Computed values

Within LDA, SnSiO₄ (Cmmm) is found to have a calculated VBM–CBM gap of 2.3 eV.
cadmium indium sulfide (Fd3̄m) was studied in HSEsol, where its calculated VBM–CBM gap equals 2.2 eV. Experimentally, CdIn2S4 (Fd-3m) has a band gap of 2.3 eV (thiospinel, powder, UV-vis/NIR diffuse reflectance).
Within GW (G₀W₀@PBE), zinc-blende SiGe (F-43m) (+2% uniaxial strain along [111]) is found to have a calculated VBM–CBM gap of 0.9 eV. Measurements on Si0.5Ge0.5 (alloy, amorphous) find an optical gap of 1.43 eV (film, hydrogenated a-Si,Ge:H, about 50 at.% Ge, magnetron sputtered, Tauc plot).
Within PBE, Pt₂GeSi (Pmm2) is found to have a calculated VBM–CBM gap of 0.0 eV.
WMoO6 (P4cc) (+1% biaxial strain in the (001) plane, other dimensions held) was studied in HSE06@PBE, where its calculated VBM–CBM gap equals 2.3 eV.
Within GW (G₀W₀@LDA), HfSnSSe₃ (P3m1) is found to have a calculated VBM–CBM gap of 0.7 eV.
Within PBEsol, Pb₃ZrTi₂O₉ (Pmm2) (under biaxial strain of +2% in the (001) plane, other dimensions fixed) is found to have a calculated VBM–CBM gap of 2.1 eV.
Within PBE0@PBE, W₃TeO₁₂ (Pmmm) is found to have a calculated VBM–CBM gap of 3.4 eV.